Calculated properties

When Y2AlBN4 (Cm, #8) (P = 10 GPa) is calculated with MACE-MPA-0 (machine-learned potential), the V/N is 12.3 Å3/atom.
When AuGa2 (P-3m1, #164) is calculated with AM05, the E_f is -0.14 eV per atom.
We ran GGA-PBE on BaCu2O2 (I4_1/amd, #141) (biaxially strained by -3% in the (100) plane) and found that its V/N is 16.6 Å3/atom. Measurements on unstrained BaCu2O2 (I41/amd) find a volume of 16.48 Å³/atom (diffraction).
When elemental antimony (Sb) (Fm-3m, #225) is calculated with r²SCAN, the V/N is 27.2 Å3/atom. In the lab, it shows a volume of 24.49 Å³/atom (diffraction).